[PBE+D3(BJ)] ordered In₀.₂₅Ga₀.₇₅Se₀.₅S₀.₅ (P3m1), Vac_In× defect, 32-site supercell (remark: doubtful): total spin moment per cell = 0.331 μB, maximum local spin moment = 0.053 μB
[HSE06@PBE] cesium rubidium chloride (Cs₅RbCl₆) (P-3m1), (10-10) face, 12.6 Å thick: ionization potential (IP) = 6.38 eV
[AM05] Co2CuAg (P-6m2), Au substituting for Co (next to 6 Co and 6 Cu), 25% Au: density of electronic states g(E) within roughly 0.4 eV on either side of the Fermi level = 0.982 states/eV per atom, spin polarization near the Fermi level = -66.26 %, maximum local spin moment = 1.692 μB
[optB88-vdW] WMo3S2Se6 (Cm), neutral Mo vacancy (site 3 of 3), 24-atom cell, from the pure elements (remark: doubtful: it includes the strain energy of another functional's geometry): E_f = 4.70 eV
[DFT-PBE] ordered Si₀.₁Ge₀.₉ (Cm): calculated electronic band gap = 0.25 eV
[DFT-PBE] hcp gold(0001) slab, 7.2 Å thick (remark: doubtful: the k-mesh, or the interpolation on it, may be too coarse): γ_surf = 0.66 J/m² [lab value: Au (Fm-3m): mean surface energy 1.41 J/m² (at melting point, in vacuum, zero creep)]
[DFT-r2SCAN] β-MoB (Cmcm), (001) surface, 7.7 Å film: average nearest-neighbour interatomic distance = 2.038 Å, slab thickness between the outermost nuclei = 6.084 Å, separation of the closest pair of atoms = 1.796 Å
[AM05] ZnPb (Pm-3m), Ag substituting for Zn, 1 in 16: density of electronic states g(E) within roughly 0.4 eV on either side of the Fermi level = 0.437 states/eV per atom
[DFT-PBEsol] ordered Hg₀.₄Zn₀.₆S₀.₄Te₀.₆ (Cm), Al_Zn defect (site 1 of 3), substituted fraction x = 1/9: substitutional energy = 0.67 eV
[DFT-PBE] Ge₂SiN₄(010) slab (P2₁/m), 7.6 Å thick: ionization potential (IP) = 5.86 eV
[DFT (LDA)] ordered MoS₁.₅Te₀.₅ (P3m1): calculated largest energy gap near the Fermi level = 0.266 eV, calculated HOMO-LUMO gap = 0.266 eV
[vdW-DF] B2 TiCo(110) slab (Pm-3m), 10.5 Å thick: workfunction = 3.66 eV
[PET-OMat-S (machine-learned potential)] ordered Sn₀.₂₅Ge₀.₁₂₅Si₀.₆₂₅ (Amm2), Si_Ge× defect, 32-atom simulation cell, with respect to the elemental phases: E_f = 0.01 eV
[PBE0@PBE] ordered InSe₀.₅S₀.₅ (R3m): calculated electronic band gap = 1.76 eV
[SevenNet-l3i5 (machine-learned potential)] baddeleyite-type titanium dioxide(010) slab (P2₁/c), 9.7 Å thick: γ_surf = 1.66 J/m² [lab value: TiO2 (rutile, P42/mnm): mean surface energy 2.2 J/m² (anhydrous surface)]
[DFT-PBEsol] Na4Br3Cl (Pm-3m): volume per atom = 25.2 Å^3/atom
[DFT-PBE] Co₃Pt₂Ni₂ intermetallic (I4/mmm): density of electronic states g(E) within roughly 0.4 eV on either side of the Fermi level = 1.294 states/eV per atom, spin polarization near the Fermi level = -59.84 %, maximum local spin moment = 1.794 μB
[DFT (LDA)] alpha-germanium selenide (Pnma), 2D form, 2 monolayers: ionization potential (IP) = 4.78 eV [lab value: GeSe (orthorhombic layered, Pnma): ionisation energy 5.48 eV (XPS)]
[DFT-PBE] corundum-type In2O3 (R-3c), (0001) surface, 4.8 Å film (remark: doubtful: it includes the strain energy of another functional's geometry): γ_surf = 1.13 J/m²
[DFT-PBEsol] cobalt nickel silicide (CoNiSi₄) (C2/m), (100) face, 18.5 Å thick: density of electronic states g(E) within roughly 0.2 eV on either side of the Fermi level = 0.196 states/eV per atom
[DFT-PBEsol] alpha-LiSiNO: lattice parameter a = 5.197 Å, length of lattice vector b = 6.367 Å, length of lattice vector c = 4.750 Å [lab value: a = 5.199, b = 6.389, c = 4.74 Å (on the paper's own axes)]
[DFT-PBE] thallium indium lead iodide (TlInPb₂I₆) (Amm2): mass density = 5.733 g/cm3, average nearest-neighbour interatomic distance = 3.304 Å, lattice parameter a = 11.96 Å, length of lattice vector b = 4.689 Å, length of lattice vector c = 15.44 Å, average nearest-neighbor distance around Tl (CN = 8) = 3.745 Å
[DFT-r2SCAN] ordered GaP₀.₅As₀.₅ (C2): incompressibility = 80 GPa
[WC] fluorite-type CoSi2 (Fm-3m): density of electronic states g(E) within roughly 0.2 eV on either side of the Fermi level = 0.330 states/eV per atom, average vF = 7.737 10⁵ m/s
[DFT-PBE] rock-salt titanium nitride: volume per atom = 9.6 Å^3/atom [lab value: volume 9.51 Å³/atom (diffraction)]
[MACE-MPA-0 (machine-learned potential)] Pt₃Se₄Te₂ (C2/m): volume per atom = 24.1 Å^3/atom
[PBE+D3(BJ)] paraguanajuatite (bismuth selenide): lattice parameter a = 4.145 Å, length of lattice vector c = 28.42 Å [lab value: a = 4.14, c = 28.59 Å]
[DFT-PBE] ordered Sn₀.₅Ge₀.₅(100) slab (Pmm2), H-passivated thin film, t = 11.0 Å: ionization potential (IP) = 4.46 eV
[DFT-PBE] tungsten titanium oxide (WTiO₄) (P2/c): density of electronic states g(E) within roughly 0.4 eV on either side of the Fermi level = 0.348 states/eV per atom
[MACE-MPA-0+D3(BJ) (machine-learned potential)] rock-salt silver chloride (Fm-3m): formation energy = -0.56 eV atom⁻¹ [lab value: formation enthalpy -127.1 kJ/mol (298 K)]
[revPBE+D3] ordered Ge₀.₅Si₀.₅O₂(010) slab (P2₁/c), 4.4 Å thick: ionization potential (IP) = 8.33 eV
[SevenNet-0 (machine-learned potential)] LaCuOSe (lanthanum copper oxyselenide) (P4/nmm), (100) face, 6.1 Å thick: γ_surf = 0.69 J/m²